ZnCd₂S₂Se (P1, No. 1) by HSE06 (remark: without LO-TO splitting) → highest zone-center phonon frequency 308 cm⁻¹
monoclinic BaBiO₃ (C2/m, No. 12), under biaxial strain of -2% in the (001) plane by GGA-PBEsol (remark: without LO-TO splitting) → highest zone-center phonon frequency 499 cm⁻¹ [measured: unstrained BaBiO3 (monoclinic distorted perovskite, C2/m): highest zone-centre phonon = 570 cm⁻¹ (Raman scattering)]
CsHSe (P2₁/m, No. 11) by GGA-PBEsol (remark: without LO-TO splitting) → highest zone-center phonon frequency 2295 cm⁻¹
Ag2BiAsO6 (C2), +2.4% uniaxial strain along [100], other dimensions held by PET-OMat-S (machine-learned potential) (remark: without LO-TO splitting) → highest zone-center phonon frequency 582 cm⁻¹
Cs₆OTe₂ (Fm-3m, No. 225) by GGA-PBEsol (remark: without LO-TO splitting) → highest zone-center phonon frequency 249 cm⁻¹
CoAu₅ (Cmmm, No. 65) by HSE06 (remark: not the ground state; without LO-TO splitting) → highest zone-center phonon frequency 159 cm⁻¹
SrMgAuSi₂ (I-4m2, No. 119) by HSE06 (remark: without LO-TO splitting) → highest zone-center phonon frequency 417 cm⁻¹
TiNbVW (F-43m, No. 216), P = 4.5 GPa by HSE06 (remark: without LO-TO splitting) → highest zone-center phonon frequency 238 cm⁻¹
4H-SiC (P63mc), +4.5% shear strain between [0001] and [1-100] by HSE06 (remark: without LO-TO splitting) → highest zone-center phonon frequency 942 cm⁻¹ [measured: unstrained SiC (3C (zinc blende), F-43m): highest zone-centre phonon = 797.5 cm⁻¹ (292 K, FTIR reflectance)]
TaMo2 (Cmcm) by r²SCAN (remark: without LO-TO splitting) → highest zone-center phonon frequency 248 cm⁻¹
FeGaGe (F-43m) by PET-OMat-S (machine-learned potential) (remark: without LO-TO splitting) → highest zone-center phonon frequency 209 cm⁻¹
ordered In₀.₄Al₀.₆Sb (I-4m2, No. 119), P = 1 GPa by HSE06 (remark: without LO-TO splitting) → highest zone-center phonon frequency 335 cm⁻¹